Experiment gives unstrained Na9Sn4 (Cmcm) a volume of 28.99 Å³/atom (diffraction). Na9Sn4 (Cmcm) (+1% biaxial strain in the (001) plane) was studied in r2SCAN, where its volume equals 28.5 Å³/atom. Within LDA, MgSiF6 (P4/mmm) is found to have a calculated band gap of 1.26 eV. otavite (CdCO3) (R-3c) was studied in revTPSS, where its calculated smallest direct gap equals 3.841 eV. VW4Ge3Si7 (Cm) (-2.4% biaxial strain in the (100) plane) was studied in PBEsol, where its volume equals 13.1 Å³/atom. Heusler TiFe2Sn (Fm-3m) (-0.5% biaxial strain in the (001) plane) was studied in PET-OMAD-S (machine-learned potential) (remark: without LO-TO splitting), where its highest zone-center phonon frequency equals 270 cm-1. GaBNAs (P-6m2) (at 1 GPa) was studied in PBE+D3(BJ), where its lattice constant a equals 3.287 Å, its density equals 4.380 g/cm³, its mean distance to the nearest neighbour equals 1.897 Å and its mean distance from the As site to its 3 nearest neighbours equals 1.897 Å. Within AM05, Ta2NbCN2 (Amm2) is found to have a volume of 11.5 Å³/atom. BaCuInH6 (F-43m) was studied in PET-OMat-S (machine-learned potential), where its bulk modulus equals 49 GPa. Within vdW-DF-cx, LiZr2S4 (C2/m) (-3.6% biaxial strain in the (100) plane) is found to have a density of states within about 0.2 eV of the Fermi level of 0.288 states/eV per atom. orthorhombic MgSiN2 (-1% biaxial strain in the (100) plane) was studied in PBEsol, where its hole mass (harmonic mean over directions) equals 1.394 m_e, its energy relative to the unstrained cell equals 2.419 meV/atom and its mean in-plane stress, positive in tension equals -3.529 GPa. Measurements on unstrained MgNb2O6 (columbite, Pbcn) find a density of 5.04 g/cm³. Within PBE, MgNb2O6 (P-421m) (+1.5% uniaxial strain along [110]) is found to have a lattice constant a of 4.797 Å, a lattice constant c of 9.324 Å, a density of 4.739 g/cm³, a mean distance to the nearest neighbour of 1.939 Å, a shortest distance from O to its first shell of neighbours of 1.835 Å and a longest distance from O to its first shell of neighbours of 2.243 Å. Within PBE, BaAg2ZrTe4 (Cmm2) (+2% uniaxial strain along [100]) is found to have a longest distance from Zr to its first shell of neighbours of 2.776 Å and a mean transverse strain of -0.770 %.